Computed values

CaSc2ZrO6 (space group R3) ([11-20]–[0001] shear strain: +3.6%) was studied in r²SCAN, where its lowest optical phonon at the zone centre (negative if imaginary) equals 173.7 cm⁻¹, its mean electronic relative permittivity equals 4.174 and its long-wavelength refractive index (mean over directions) equals 2.043.
Within HSE, CsHO (space group Cmc21) (+1.5% biaxial strain in the (001) plane) is found to have a lowest optical phonon at the zone centre (negative if imaginary) of 41.77 cm⁻¹.
Sc7AlN8 (space group P4/mmm) was studied in GGA-PBEsol, where its lowest optical phonon at the zone centre (negative if imaginary) equals -31.65 cm⁻¹.
CsRb2Cl3 (space group P-3m1) was studied in DFT-LDA, where its lowest optical phonon at the zone centre (negative if imaginary) equals 54.96 cm⁻¹.
Fr2NbSeCl5 (space group I4mm) was studied in r²SCAN, where its lowest optical phonon at the zone centre (negative if imaginary) equals 35.12 cm⁻¹, its mean electronic relative permittivity equals 3.216, its long-wavelength refractive index (mean over directions) equals 1.793 and its birefringence (extraordinary less ordinary index) equals 0.087.
Within r²SCAN+D3(BJ), 4H-tin(IV) sulfide (space group P6_3mc) (+2% equibiaxial strain in (0001)) is found to have a lowest optical phonon at the zone centre (negative if imaginary) of 27.38 cm⁻¹, a mean lattice thermal conductivity at 300 K of 8.697 W/(m K), a lattice thermal conductivity across the c axis at 300 K of 12.09 W/(m K), a lattice thermal conductivity along the c axis at 300 K of 1.921 W/(m K) and a mean lattice thermal conductivity at 300 K with a single isotope of each element of 8.848 W/(m K). In the lab, SnS2 (P-3m1) shows a thermal conductivity of 3.45 W/(m K) (nanostructure, 16 nm, in the basal plane, 295 K, microfabricated thermoelectric measurement platform).
Mg2C3 (space group Pnnm) (-1.2% biaxial strain in the (001) plane) was studied in DFT-LDA, where its lowest optical phonon at the zone centre (negative if imaginary) equals 100.2 cm⁻¹, its mean electronic relative permittivity equals 5.619 and its long-wavelength refractive index (mean over directions) equals 2.370.
Within r²SCAN+D3(BJ)-ATM, Fr2K2OCl2 (space group I4/mmm) is found to have a lowest optical phonon at the zone centre (negative if imaginary) of 28.37 cm⁻¹, a mean electronic relative permittivity of 2.814 and a long-wavelength refractive index (mean over directions) of 1.678.
Within GGA-PBEsol, K4CaSnSe2Te2 (space group Pm) (fixed K4SnPbSe2Te2 cell) is found to have a lowest optical phonon at the zone centre (negative if imaginary) of 30.28 cm⁻¹.
InGa5Se5S (space group Cm) (at 3 GPa) was studied in rVV10, where its lowest optical phonon at the zone centre (negative if imaginary) equals 51.06 cm⁻¹.
Within r²SCAN, aluminium tantalate (space group I4_1/a) is found to have a lowest optical phonon at the zone centre (negative if imaginary) of 168.0 cm⁻¹, a mean electronic relative permittivity of 4.657, a long-wavelength refractive index (mean over directions) of 2.158 and a birefringence (extraordinary less ordinary index) of 0.015.
Li3TaS3Te (space group R3m) was studied in SevenNet-0 (machine-learned potential), where its lowest optical phonon at the zone centre (negative if imaginary) equals 66.09 cm⁻¹.
Nb2Pt3 (space group Immm) was studied in HSE, where its lowest optical phonon at the zone centre (negative if imaginary) equals 83.75 cm⁻¹.
Within PET-OMAD-S (machine-learned potential), Ag5Al (space group P4/mmm) (+1.5% axial strain in the [100] direction) is found to have a lowest optical phonon at the zone centre (negative if imaginary) of 55.93 cm⁻¹.
Sr2CuInO3S (space group P4/nmm) was studied in r²SCAN, where its lowest optical phonon at the zone centre (negative if imaginary) equals -32.85 cm⁻¹.
Within PET-OMat-S (machine-learned potential), Nb3WC2N2 (space group Pmm2) is found to have a lowest optical phonon at the zone centre (negative if imaginary) of -96.56 cm⁻¹.